Calculated properties

Q: What does r2SCAN give for Nb3Al2C (P4132, No. 213)?
A: The product λ⟨ω²⟩ of EPC constant and mean square phonon frequency in r2SCAN, with any SOC correction is 281 meV² and the logarithmically averaged phonon energy ħω_log is 25.3 meV.

Task: estimate the Boltzmann equation in r²SCAN+rVV10 result for Ag2InGaTe4 (I-4, No. 82).
Answer: fraction of the phonon thermal conductivity carried by interband tunneling at 300 K (r2SCAN BTE) 5.55 %, ratio of largest to smallest principal lattice thermal conductivity at 300 K from the phonon Boltzmann equation at the r²SCAN level 1.06, lattice thermal conductivity along the least conductive direction at 300 K (BTE, r2SCAN) 1.42 W/m·K, average phonon broadening relative to mode frequency at 300 K from the BTE with the r2SCAN functional 4.23 % and direction-averaged lattice thermal conductivity κL at 300 K from dispersion-corrected r2SCAN 1.47 W/m·K

Q: What does G0W0 with spin-orbit coupling give for BiInTeO6 (P-31c)?
A: The computed bandgap energy is 3.48 eV.

Q: What does r2SCAN give for wurtz-stannite Cu2CdSiSe4?
A: The maximum directional lattice thermal conductivity at 300 K from the Boltzmann transport equation with r2SCAN is 3.12 W/m·K.

Task: estimate the r2SCAN result for L12 UIr3.
Answer: bulk modulus K 274 GPa

Q: What does r²SCAN, with independent particles give for Hf2Zr3N4 (P-3m1, No. 164)?
A: The optical constant k of the film at 365 nm is 1.48 and the optical constant n of the film at a wavelength of 365 nm is 1.68.

Task: estimate the r²SCAN+rVV10 result for Ag2HgGeSe3S (Cm, No. 8).
Answer: formation enthalpy -0.23 eV per atom

Q: What does r2SCAN give for CuGePS (R3m, No. 160)?
A: The r2SCAN electron-phonon coupling constant λ at a doping of 0.1 holes per atom is 0.14, the r2SCAN logarithmically averaged phonon energy ħω_log at a doping of 0.1 holes per atom is 16.7 meV, the r2SCAN-based critical temperature for superconductivity in anisotropic theory under p-type doping of 0.1 holes per atom is 0.0 K and the SC transition temperature (r2SCAN, hole-doped, 0.1 h⁺/atom) is 0.0 K.

Q: What does r2SCAN give for a (111) slab of TiAuGa2 (P4/mmm, No. 123)?
A: The surface formation energy is 1.26 J m⁻².

Q: What does r2SCAN give for spinel Ni2CoO4 (Fd-3m)?
A: The largest site-resolved magnetic moment is 2.69 Bohr magnetons, the volume magnetization μ0M is 0.17 T, the Fermi-level spin polarization magnitude is 100 % and the energetic preference for ferromagnetism over the lowest-lying alternative ordering is -236 meV per magnetic atom.

Task: estimate the HSE06 result for Na2Ti12O25 (P1, No. 1).
Answer: volume per atom 12.3 A^3/atom

Task: estimate the r2SCAN result for DyCu4In (F-43m, No. 216).
Answer: visible light transmission (VLT) at 10 nm film thickness 14 %, localized surface plasmon resonance quality factor −ε1/ε2 at 800 nm 0.072, optical reflectivity at a wavelength of 800 nm 74 % and reflectance difference between polarizations at 800 nm 0 points

Task: estimate the HSEsol result for ordered Cd0.2Zn0.8Se (I-4m2, No. 119).
Answer: computed bandgap energy 2.05 eV
Measurements on Cd0.2Zn0.8Se (alloy, zincblende, F-43m) find a band gap of 2.37 eV (film, 300 K, spectroscopic ellipsometry).

Task: estimate the Boltzmann equation in the hybrid HSE06 result for ordered Mg0.8Zn0.2Se (P21, No. 4) (temperature: 300, grain: 20).
Answer: HSE06-BTE ⟨κl⟩ at 300 K 11.82 W/m·K, smallest eigenvalue of κ_lat (HSE06, phonon BTE, T = 300 K) 10.91 W/m·K, ratio of largest to smallest principal lattice thermal conductivity at 300 K from the phonon Boltzmann equation at the HSE06 level 1.17, average phonon broadening relative to mode frequency at 300 K from the BTE with the HSE06 hybrid functional 0.88 %, off-diagonal fraction κOD/κL at 300 K from phonon Boltzmann transport at the HSE06 level 1.70 % and directionally averaged HSE06 κL at 300 K with 20 nm grains 2.9 W/m·K

Q: What does r²SCAN+DMFT at 600 K with a fixed double counting give for Hf3Co8Cu (R3m, No. 160)?
A: The relative change in resistivity for a tenfold reduction in the assumed scattering rate is 66 %.

Task: estimate the derived from displacements and Berry phases for the dielectric response (r²SCAN+U) result for BaNi2(AsO4)2 (R-3, No. 148).
Answer: mean polar phonon frequency 107 cm^-1

Q: What does an optimally tuned hybrid (PBE-based) give for RbMoSbO6 (Ima2, No. 46)?
A: The tuned amount of Fock exchange in the short range is 25.1 % and the spread of the Wannier function used for tuning is 0.94 Å².

Task: estimate the r2SCAN result for Mg3WO6 (R-3).
Answer: maximum directional lattice thermal conductivity at 300 K from the Boltzmann transport equation with r2SCAN 3.79 W/m·K

Q: What does r²SCAN, from the optical spectrum give for Sc5Ti3N8 (R-3m, No. 166)?
A: The ħω_p (Drude) is 5.24 eV.

Q: What does r²SCAN+rVV10 give for rosiaite-type CaSb2O6?
A: The formation enthalpy is -2.13 eV per atom.

Task: estimate the AMSET (on r²SCAN's bands) result for Cu2SiTe3 (Cc, No. 9).
Answer: electron mobility (μe) in the PD 415.2 cm²/(V s) and mobility μp of holes in the photodiode material 783.9 cm²/(V s)

Q: What does r²SCAN+rVV10 give for Mg2RuGe (Fm-3m, No. 225)?
A: The largest site-resolved magnetic moment is 0.89 Bohr magnetons, the volume magnetization μ0M is 0.00 T, the Fermi-level spin polarization magnitude is 0.00 % and the energetic preference for ferromagnetism over the lowest-lying alternative ordering is -24 meV per magnetic atom.

Q: What does perturbation theory (r²SCAN) give for ZnInPSe (R3m, No. 160)?
A: The AMSET input high-frequency relative permittivity is 8.0.

Task: estimate the r²SCAN, Reuss's bound at 300 K result for Ca2Zr3O8 (C2/m).
Answer: r2SCAN Reuss-averaged bulk modulus at 300 K 112.8 GPa